Computed values

Q: What does AM05 give for AlNbRu₂ [P4/mmm, #123] ((100) in-plane biaxial strain of -1%)?
A: The volume is 14.1 Å³ per atom.
Measurements on unstrained AlNbRu2 (Fm-3m) find a volume of 14.43 Å³/atom (diffraction).

Task: estimate the r²SCAN result for In2Se [Fmm2].
Answer: volume 28.1 Å³ per atom